DFT results

According to r2SCAN shifted to the HSE06 gap, Cu2 O4 Zn1 (P-1, triclinic) has a static refractive index n(0) of 2.86, an electronic contribution to the dielectric constant of 8.20, a 589 nm refractive index of 3.59, a Δn(λ → ∞) of 0.626, a birefringence at 589 nm of 0.747 and a threshold energy for direct absorption of 1 per micrometer of 2.02 eV.

According to r2SCAN shifted to the HSE06 gap, Am1 I1 Na2 O6 (R-3, rhombohedral) has a static refractive index n(0) of 1.90, an electronic contribution to the dielectric constant of 3.60, a 589 nm refractive index of 1.97, a Δn(λ → ∞) of 0.001, a birefringence at 589 nm of 0.007 and a threshold energy for direct absorption of 1 per micrometer of 2.74 eV.

According to r2SCAN shifted to the HSE06 gap, La2 O5 Re1 (I4/m, tetragonal) has a static refractive index n(0) of 2.28, an electronic contribution to the dielectric constant of 5.19, a 589 nm refractive index of 2.42, a Δn(λ → ∞) of 0.172, a birefringence at 589 nm of 0.197 and a threshold energy for direct absorption of 1 per micrometer of 2.19 eV.

At the r2SCAN+rVV10 shifted to the HSE06 gap level, N (R-3c, rhombohedral) shows a static refractive index n(0) of 1.36, an electronic contribution to the dielectric constant of 1.84, a 589 nm refractive index of 1.36, a Δn(λ → ∞) of 0.060, a birefringence at 589 nm of 0.062 and an Abbe coefficient of 80. Experimentally, N2 (Pa-3) has an electronic permittivity of 1.51 (11 K, THz pulsed spectroscopy and FTIR). Experimentally, N2 (solid) has a refractive index of 1.22 (4 K).

According to r2SCAN+rVV10 shifted to the HSE06 gap, Cs2PCl7 (Fm-3m) has a static refractive index n(0) of 2.10, an electronic contribution to the dielectric constant of 4.42, a 589 nm refractive index of 2.56, a threshold energy for direct absorption of 1 per micrometer of 2.35 eV, a computed onset–gap separation (E_onset − E_gap) of 0.47 eV and a threshold energy for direct absorption of 10 per micrometer of 2.47 eV.

At the r2SCAN+rVV10 shifted to the HSE06 gap level, C6H5NO4S (P21/c, monoclinic) shows a static refractive index n(0) of 1.85, an electronic contribution to the dielectric constant of 3.42, a 589 nm refractive index of 1.94, a Δn(λ → ∞) of 0.264, a birefringence at 589 nm of 0.274 and an Abbe coefficient of 11.

At the r2SCAN shifted to the HSE06 gap level, In1 Na3 O8 P2 (P21/c, monoclinic) shows a static refractive index n(0) of 1.61, an electronic contribution to the dielectric constant of 2.60, a 589 nm refractive index of 1.63, a Δn(λ → ∞) of 0.010, a birefringence at 589 nm of 0.011 and an Abbe coefficient of 67.

According to r2SCAN shifted to the HSE06 gap, cubic NaMgF3 has a static refractive index n(0) of 1.35, an electronic contribution to the dielectric constant of 1.82, a 589 nm refractive index of 1.35, an Abbe coefficient of 110, a threshold energy for direct absorption of 1 per micrometer of 8.81 eV and a computed onset–gap separation (E_onset − E_gap) of 0.45 eV. In experiments on NaMgF3 (neighborite), the refractive index is 1.364 (at 589 nm, single value for anisotropic crystal).

At the r2SCAN shifted to the HSE06 gap level, CsAtF2 (R-3m) shows a static refractive index n(0) of 1.61, an electronic contribution to the dielectric constant of 2.61, a 589 nm refractive index of 1.64, a Δn(λ → ∞) of 0.146, a birefringence at 589 nm of 0.156 and an Abbe coefficient of 32.

According to r2SCAN+U shifted to the HSE06 gap, Cs2 F6 Li1 V1 (C2/m, monoclinic) has a static refractive index n(0) of 1.50, an electronic contribution to the dielectric constant of 2.25, a 589 nm refractive index of 1.51, a Δn(λ → ∞) of 0.017, a birefringence at 589 nm of 0.018 and an Abbe coefficient of 82.

According to r2SCAN shifted to the HSE06 gap, Na1 P1 (P212121, orthorhombic) has a static refractive index n(0) of 2.67, an electronic contribution to the dielectric constant of 7.14, a 589 nm refractive index of 3.17, a Δn(λ → ∞) of 0.410, a birefringence at 589 nm of 0.558 and a threshold energy for direct absorption of 1 per micrometer of 1.60 eV.

At the r2SCAN shifted to the HSE06 gap level, O4 P1 Sc1 (Cmcm, orthorhombic) shows a static refractive index n(0) of 1.74, an electronic contribution to the dielectric constant of 3.02, a 589 nm refractive index of 1.76, a Δn(λ → ∞) of 0.088, a birefringence at 589 nm of 0.095 and an Abbe coefficient of 53.

At the r2SCAN shifted to the HSE06 gap level, Ba4 Hf1 O12 Ru3 (R-3m, rhombohedral) shows a static refractive index n(0) of 2.85, an electronic contribution to the dielectric constant of 8.11, a 589 nm refractive index of 2.03, a Δn(λ → ∞) of 1.155, a birefringence at 589 nm of 0.234 and a threshold energy for direct absorption of 1 per micrometer of 1.43 eV.

At the r2SCAN shifted to the HSE06 gap level, Au1 O8 P2 Sb1 (C2/m, monoclinic) shows a static refractive index n(0) of 1.70, an electronic contribution to the dielectric constant of 2.88, a 589 nm refractive index of 1.73, a Δn(λ → ∞) of 0.069, a birefringence at 589 nm of 0.083 and an Abbe coefficient of 27.

According to r2SCAN shifted to the HSE06 gap, Ge2 In1 Li1 O6 (C2/c, monoclinic) has a static refractive index n(0) of 1.77, an electronic contribution to the dielectric constant of 3.14, a 589 nm refractive index of 1.80, a Δn(λ → ∞) of 0.016, a birefringence at 589 nm of 0.016 and an Abbe coefficient of 42.

According to r2SCAN+U+rVV10 shifted to the HSE06 gap, Cl6 Co1 Ir1 Tl1 (C2, monoclinic) has a static refractive index n(0) of 1.97, an electronic contribution to the dielectric constant of 3.88, a 589 nm refractive index of 2.03, a Δn(λ → ∞) of 0.011, a birefringence at 589 nm of 0.013 and an Abbe coefficient of 20.